{"formula": "Pb2TeS", "sg": "C2/m", "xc": "PET-OMAD-S (machine-learned potential)", "volume [Å³ per atom]": 29.4}
{"formula": "SnSi5", "sg": "P21/m", "xc": "PET-MAD-S 1.6 (machine-learned potential)", "volume [Å³ per atom]": 22.3}
{"formula": "ordered Ta₀.₅Nb₀.₅Ru", "sg": "P4/mmm", "xc": "PBE", "volume [Å³ per atom]": 16.1}
{"formula": "InGaAl₂AsSb₃", "sg": "Pm", "xc": "PET-OMAD-S (machine-learned potential)", "volume [Å³ per atom]": 28.5}
{"formula": "CdBeSeTe", "sg": "P3m1", "xc": "PET-OMAD-S (machine-learned potential)", "volume [Å³ per atom]": 24.9}
{"formula": "Ru₃Rh", "sg": "Cmcm", "xc": "PBE", "volume [Å³ per atom]": 13.8}
{"formula": "GeCSi₆", "sg": "Cm", "xc": "LDA", "volume [Å³ per atom]": 17.3}
{"formula": "Cd₄HfSnO₈", "sg": "P2/m", "xc": "MACE-MPA-0 (machine-learned potential)", "volume [Å³ per atom]": 13.3}
{"formula": "rutile magnesium fluoride", "sg": "P4₂/mnm", "xc": "PET-MAD-S 1.6+D3(BJ) (machine-learned potential)", "volume [Å³ per atom]": 10.7, "measured": "volume 10.88 Å³/atom (diffraction)"}
{"formula": "Pd₃Ru", "sg": "Imm2", "xc": "PBEsol", "volume [Å³ per atom]": 14.2}
{"formula": "Cs₄Sn₃PbCl₁₂", "sg": "Im3̄m", "xc": "MACE-MPA-0 (machine-learned potential)", "volume [Å³ per atom]": 36.3}
{"formula": "GePb₂SiC₃Sn", "sg": "Pmm2", "xc": "LDA", "volume [Å³ per atom]": 17.1}
{"formula": "Pb₃ZrTiSnO₉", "sg": "Pm", "xc": "r²SCAN", "volume [Å³ per atom]": 13.7}
{"formula": "BaCa₃Zn₂N₄", "sg": "Amm2", "xc": "PBE", "volume [Å³ per atom]": 18.2}
{"formula": "ordered Si₀.₁₂₅Ge₀.₈₇₅", "sg": "P4̄3m", "xc": "r²SCAN", "volume [Å³ per atom]": 22.4}
{"formula": "Ga₂Al₂PN₃", "sg": "Fmm2", "xc": "SevenNet-l3i5 (machine-learned potential)", "volume [Å³ per atom]": 13.0}
{"formula": "Li₄Ag₄SO₃", "sg": "Imm2", "xc": "SevenNet-0 (machine-learned potential)", "volume [Å³ per atom]": 16.2}
{"formula": "ordered SnS₁.₅Se₀.₅", "sg": "P1", "xc": "PET-MAD-S 1.6 (machine-learned potential)", "volume [Å³ per atom]": 29.0}
{"formula": "magnesium telluride", "sg": "F4̄3m", "xc": "PET-OMat-S (machine-learned potential)", "volume [Å³ per atom]": 34.5, "measured": "MgTe (P63mc): volume 33.00 Å³/atom (diffraction)"}
{"formula": "cubic barium chloride", "sg": "Fm3̄m", "xc": "r²SCAN", "volume [Å³ per atom]": 32.9, "measured": "volume 32.95 Å³/atom (diffraction)"}
{"formula": "FeCo₈Se₈", "sg": "Fm3̄m", "xc": "PBE", "volume [Å³ per atom]": 16.1}
{"formula": "CuAu", "sg": "C2/m", "xc": "EAM (force field)", "volume [Å³ per atom]": 14.6, "measured": "CuAu (P4/mmm): volume 14.39 Å³/atom (diffraction)"}
{"formula": "chalcopyrite magnesium silicon phosphide", "xc": "r²SCAN", "volume [Å³ per atom]": 20.8, "measured": "volume 20.65 Å³/atom (diffraction)"}
{"formula": "MgCdSSe", "sg": "R3m", "xc": "PBEsol", "volume [Å³ per atom]": 25.7}